Formula; Symmetry; Case; Theory; Remark; Result; lab value
La2ZnGa; No. 25; -; PET-MAD-S 1.6 (machine-learned potential); without LO-TO splitting; highest zone-center phonon 160 cm⁻¹; -
ordered Mg0.5Cd0.25Zn0.25Se; No. 121; lattice parameters set to Mg2CdZnS4 values; HSE; -; theoretical smallest direct gap 3.209 eV; -
Pb4HgSSe4; No. 160; -; r²SCAN+SOC; -; hole mass (harmonic mean over directions) 0.244 m_e; -
La2Te3; No. 167; -; AM05; -; electron effective mass 0.88 electron masses; -
Sc2Zr2Cu; I4/mmm; -; TM; doubtful: it includes the strain energy of another functional's geometry; formation energy -0.06 eV per atom; -
MnPt3O6; No. 65; -; GGA-PBEsol; not the ground state; magnetic moment 0.48 μB per atom; -
Bi2SiO5; No. 36; [001]–[010] shear strain: +3.6%; GGA-PBEsol; -; "lowest optical phonon at the zone centre (negative if imaginary) 60.86 cm⁻¹; mean electronic relative permittivity 5.012; long-wavelength refractive index (mean over directions) 2.239"; -
Ni3InAl2; No. 123; -; optB88-vdW; -; density of states within about 0.2 eV of the Fermi level 0.373 states/eV per atom; -
La2ZrScGe2; No. 71; -; PET-OMat-S (machine-learned potential); -; formation energy -0.66 eV per atom; -
Ba3SnO; No. 74; -; r²SCAN; -; formation energy -1.63 eV per atom; -
TiSi; No. 11; -; HSE; -; volume 14.6 Å³ per atom; -
Pt4Zn; No. 87; -; HSE; -; theoretical band gap 0.00 eV; -
Cu3AsSe4; P-43m; -; r²SCAN; -; "Poisson's ratio (Hill average) 0.349; longitudinal speed of sound in a polycrystal 4.228 km/s; transverse speed of sound in a polycrystal 2.036 km/s; elastic Debye temperature 245.3 K"; "Cu3AsSe4 (I-42m): longitudinal speed of sound 3.5 km/s (298 K, ultrasound), transverse speed of sound 2.1 km/s (298 K, ultrasound); Cu3AsSe4 (sphalerite, F-43m): Debye temperature 169 K"
hcp Ir; -; ε_biax = +3.6% in the (11-20) plane; optB88-vdW; without LO-TO splitting; highest zone-center phonon 153 cm⁻¹; -
ZrTaFeAl3; No. 160; -; GGA-PBEsol; -; formation energy -0.38 eV per atom; -
GaPS2Se2; C2; -; GGA-PBEsol; -; "hole mass (harmonic mean over directions) 0.622 m_e; shear modulus (Hill average) 15.28 GPa; Young's modulus (Hill average) 37.38 GPa; Poisson's ratio (Hill average) 0.223; longitudinal speed of sound in a polycrystal 3.378 km/s"; -
NbOCl2Br; No. 12; -; PET-OMAD-S+D3(BJ) (machine-learned potential); -; lowest optical phonon at the zone centre (negative if imaginary) -78.43 cm⁻¹; -
Ti2Ag5Au; Cmmm; -; HSE; -; theoretical band gap 0.00 eV; -
Ba2MgS2Br2; No. 139; ε_biax = +1% in the (100) plane; DFT-LDA; -; theoretical smallest direct gap 2.569 eV; -
Au2Al; P63/mmc; -; DFT-LDA; -; density of states within about 0.2 eV of the Fermi level 0.281 states/eV per atom; -
ZrPtSn; No. 189; -; r²SCAN; without LO-TO splitting; highest zone-center phonon 202 cm⁻¹; -
SrIrFeGe2; No. 119; -; r²SCAN; -; magnetic moment 0.52 μB per atom; -
ordered Cd0.125Hg0.5Zn0.375S; No. 156; -; DFT-LDA; -; volume 22.3 Å³ per atom; -
cubic Mn2RuSn; No. 216; -; GGA-PBEsol; doubtful: the cells may be in different spin or electronic states, so their differences needn't come from the stated change; density of states within about 0.2 eV of the Fermi level 1.710 states/eV per atom; -
Ca3Zn2Ga; No. 123; ε_biax = -1% in the (100) plane; HSE; -; volume 25.1 Å³ per atom; -
Co2GaGe; No. 225; -; GGA-PBEsol; -; "density of states within about 0.2 eV of the Fermi level 0.403 states/eV per atom; mean Fermi velocity 4.644 10⁵ m/s; spin polarisation near the Fermi level 29.31 %; largest spin moment on one atom 0.641 μB"; -
TaWSi2C4; No. 156; -; GGA-PBEsol; without LO-TO splitting; highest zone-center phonon 785 cm⁻¹; -
ordered Ba0.5Sr0.5Mg2Ag3; No. 191; -; r²SCAN; -; "density 5.742 g/cm³; mean distance to the nearest neighbour 2.926 Å; lattice constant a 6.037 Å; lattice constant c 8.883 Å; mean distance from Sr to its 18 nearest neighbours 3.652 Å; mean distance from Ba to its 18 nearest neighbours 3.668 Å"; -
BeCd3S4; No. 215; -; r²SCAN; without LO-TO splitting; highest zone-center phonon 454 cm⁻¹; -
BaZrO3; No. 167; -; TM; -; formation energy -3.45 eV per atom; BaZrO3 (cubic perovskite, Pm-3m): formation enthalpy -1780 kJ/mol (powder, 298.15 K, emf third-law analysis combined with binary oxide data)
BeZn4Se2Te3; Cm; at 2 GPa; HSE; -; theoretical smallest direct gap 2.235 eV; -
ThSe2Cl2; No. 12; ε_biax = +3% in the (001) plane; MACE-MPA-0+D3(BJ) (machine-learned potential); -; volume 29.8 Å³ per atom; -